Simulation summary

compound	space group	case	method	remark	result	measured
Pd<sub>3</sub>Te<sub>2</sub>(0001) slab	R32, #155	film 7.9 angstroms in thickness	r²SCAN	-	average nearest-neighbour interatomic distance 2.653 Å; slab thickness between the outermost nuclei 6.955 Å; minimum nearest-neighbour distance 2.618 Å	-
Y4AsTe3	I4/mmm	(100) surface, 6.0 Å film	PBEsol	doubtful	N(E) within ~0.2 eV of E<sub>F</sub> 0.481 states/eV per atom	-
Zr3Pd4Sb4	I-42m	neutral Sb vacancy (site 1 of 2), 33-atom cell, from the pure elements	r²SCAN	-	formation energy 4.6 eV	-
NbS2	R3m	sheet, 4 layers	rVV10	-	energy of cleavage 0.6 J m-2	-
LaPd<sub>4</sub>Sn<sub>2</sub>(101) slab	I4/mcm, #140	film 14.6 angstroms in thickness	WC	doubtful: it includes the strain energy of another functional's geometry	E<sub>surf</sub> 1.4 J m-2	-
LaScAl<sub>2</sub>	P4/mmm, #123	-	LDA	doubtful: it includes the strain energy of another functional's geometry	ΔH<sub>f</sub> -0.4 eV/atom	-
SrB<sub>2</sub>C<sub>2</sub>(100) slab	I4/mcm, #140	film 10.8 angstroms in thickness	HSE06	-	ionization potential (IP) 4.8 eV	-
Ga5Al3Se4S4	P3m1	Te substituting for S (site 1 of 4), 1 in 12	PET-OMat-S+D3(BJ) (machine-learned potential)	-	energy of substitution 1.3 eV	-
Fe3Ni4Ga	I4/mmm	(100) surface, 7.1 Å film	r²SCAN	-	WF 4.6 eV	-
Na2SrSnI6	R3	Hg substituting for Na (site 2 of 2), 1 in 6	TASK	-	total spin moment per cell 1 μB; maximum local spin moment 0.389 μB	-
Sc<sub>2</sub>ZrZn(110) slab	P4/mmm, #123	film 9.0 angstroms in thickness	WC	doubtful: it includes the strain energy of another functional's geometry	E<sub>surf</sub> 1.4 J m-2	-
Ca3Ir4Sn4	I-43m	-	PBEsol	-	N(E) within ~0.4 eV of E<sub>F</sub> 0.470 states/eV per atom; isotropic shear modulus μ (Hill approximation) 27.79 GPa; Hill Young's modulus E<sub>H</sub> 76.96 GPa; second-order elastic constant C<sub>11</sub> 131.9 GPa; second-order elastic constant C<sub>12</sub> 101.1 GPa; second-order elastic constant C<sub>44</sub> 41.22 GPa	-
RbKMgH4	I4mm	-	HSE06	-	lattice parameter a 4.089 Å; c-axis lattice parameter 13.96 Å; mass density 2.176 g cm⁻³; average nearest-neighbour interatomic distance 2.250 Å; minimum nearest-neighbour distance 1.988 Å	-
SrAuP(11-20) slab	P-6m2, #187	film 6.4 angstroms in thickness	r²SCAN+SOC	doubtful: it includes the strain energy of another functional's geometry	E<sub>surf</sub> 0.9 J m-2	-
AuCu4Sn	F-43m	Si substituting for Sn, 1 in 4	PBEsol	-	N(E) within ~0.4 eV of E<sub>F</sub> 0.354 states/eV per atom	-
ordered PtSe<sub>1.5</sub>Te<sub>0.5</sub>	P3m1, #156	neutral Se<sub>Pt</sub> (site 3 of 4), 36-atom simulation cell, with respect to the elemental phases	SevenNet-0 (machine-learned potential)	doubtful: it includes the strain energy of another functional's geometry	formation energy 1.8 eV	-
La<sub>2</sub>Cu<sub>4</sub>Ga<sub>3</sub>Sn	P-4m2, #115	neutral Cu<sub>Ga</sub> (5-fold site), 30-atom simulation cell, with respect to the elemental phases	HSE06	doubtful: it includes the strain energy of another functional's geometry	formation energy 1.2 eV	-
ferroelectric orthorhombic zirconium dioxide	-	-	r²SCAN+D3(BJ)-ATM	-	cell volume per atom 11 Å³/atom	volume 11.28 Å³/atom (diffraction)
Ti<sub>3</sub>NbC<sub>2</sub>N<sub>2</sub>	Pm, #6	neutral Nb<sub>Ti</sub> (site 2 of 4), 32-atom simulation cell, with respect to the elemental phases	PBEsol	-	formation energy 1.1 eV	-
Ba<sub>4</sub>Ru<sub>3</sub>O<sub>10</sub>	Cmce, #64	Cl<sub>O</sub> (site 1 of 4), 1 in every 20 substituted	r²SCAN	-	lattice parameter a 5.870 Å; lattice parameter b 13.35 Å; c-axis lattice parameter 13.40 Å; mean dopant-site bond length (CN = 2) 2.376 Å; per-atom volume change ΔV/V<sub>0</sub> 4.457 %	-
CaPbTi<sub>2</sub>O<sub>6</sub>	Amm2, #38	neutral Ti<sub>i</sub>, 40-atom simulation cell	HISS	doubtful	total spin moment per cell 0.000 μB	-
MoPd<sub>2</sub>(0001) slab	R-3m, #166	film 13.5 angstroms in thickness	BLYP	-	WF 3.9 eV	-
Li<sub>3</sub>CeSb<sub>2</sub>(10-10) slab	P-3m1, #164	film 11.8 angstroms in thickness	PBEsol+SOC	-	WF 3.5 eV	-
Cs<sub>2</sub>CaCdI<sub>6</sub>	P-3m1, #164	-	r²SCAN	-	cell volume per atom 45 Å³/atom	-
Zr3Fe2Cu2P4	P-3m1	Hf substituting for Zr (next to 6 Cu and 6 P), 1 in 9	PBEsol+DMFT	-	long-time d-shell moment in the paramagnet (maximum over sites) 0.311 μB; largest instantaneous d-shell magnetic moment 1.742 μB	-
Pd<sub>3</sub>Se<sub>4</sub>	C2/m, #12	-	PBEsol+DMFT	-	calculated bandgap energy 0.0 eV	-
RhCo<sub>2</sub>NiAl<sub>4</sub>(10-10) slab	R-3m, #166	film 4.7 angstroms in thickness	PBEsol	doubtful	net magnetic moment μ 0.0 μB/atom	-
RbLi2F3	Immm	(100) surface, 5.8 Å film	mBEEF	doubtful: it includes the strain energy of another functional's geometry	E<sub>surf</sub> 0.5 J m-2	-
Gd2Te3	Pnma	-	PBEsol	-	cell volume per atom 30 Å³/atom	-
HgMg<sub>2</sub>Te<sub>2</sub>Se	P3m1, #156	-	MACE-MPA-0 (machine-learned potential)	-	cell volume per atom 33 Å³/atom	-
yttrium hexaboride	Pm-3m, #221	Ru<sub>Y</sub>, 1 in every 8 substituted	r²SCAN	-	lattice parameter a 4.099 Å; per-atom volume change ΔV/V<sub>0</sub> 0.705 %	-
TaV<sub>3</sub>O<sub>10</sub>	P-4m2, #115	N<sub>O</sub> (next to 1 V), 10% N substitution	HSE06+D3(BJ)	doubtful	calculated largest E<sub>g</sub> near the Fermi energy 1.173 eV	-